Formula	Symmetry	Theory	V/N [Å³ per atom]	observed
molybdenum dihydride	Fm-3m	r2SCAN+rVV10	7.0	-
YAuSi	P6_3mc	GGA-PBE	20.8	volume = 20.03 Å³/atom (diffraction)
La2RhPt	Pm-3m	r²SCAN	23.6	-
Y5Ni2Pb	Cmcm	r²SCAN	25.3	-